Task: estimate the HSE06 result for the (010) surface of Ga2PAs (P21/m) (9.8 Å film).
Answer: computed band-gap energy 1.36 eV
Experimentally, bulk Ga2PAs (alloy, F-43m) has a band gap of 2.0 eV (300 K).

Q: What does WC give for Sc3Ti3FeBi2 (P-62m)?
A: The computed band-gap energy is 0.00 eV.

Q: What does HSE06 give for the Pd1 Sr1 Te1 (11-20) surface (P-6m2) (4.6 Å thin film)?
A: The computed band-gap energy is 1.83 eV.

Task: estimate the HSE12s result for the (11-20) surface of Ti (R-3m) (5.8 Å film).
Answer: computed band-gap energy 0.00 eV
Experimentally, bulk Ti (P63/mmc) has a band gap of 0 eV (a metal, no gap).

Task: estimate the HSE06 result for the Ga1 Sc1 Y1 (100) surface (Pnma) (7.6 Å thin film) (remark: doubtful: the gap is so narrow that the bands may be crossed or inverted).
Answer: computed band-gap energy 0.09 eV

Q: What does HSE12 give for Bi2 Pt1 Ru1 Ti2 (I-42d)?
A: The computed band-gap energy is 1.45 eV.

Q: What does N12 give for Co3 Fe3 Pt2 (Fmmm)?
A: The computed band-gap energy is 0.00 eV.

Q: What does HSE06 give for Al1 Ta1 (P6_3/mmc)?
A: The computed band-gap energy is 0.00 eV.
When Al1 Ta1 (phase not stated) is measured, the band gap is 0 eV (metallic, no gap).

Q: What does HSE06 give for the Al1 Pb2 Zr5 (101) surface (I4/mcm) (4.9 Å thin film)?
A: The computed band-gap energy is 0.00 eV.

Task: estimate the HSE06 result for the (110) surface of WMo2Cr (P4/mmm) (6.5 Å film).
Answer: computed band-gap energy 0.00 eV

Q: What does optB88-vdW give for the Al3 Mg3 Rh1 Si2 (10-10) surface (P-62m) (5.8 Å thin film)?
A: The computed band-gap energy is 0.00 eV.

Q: What does HSE06 give for Ga2 Ti5 Zn1 (I4/mmm)?
A: The computed band-gap energy is 0.00 eV.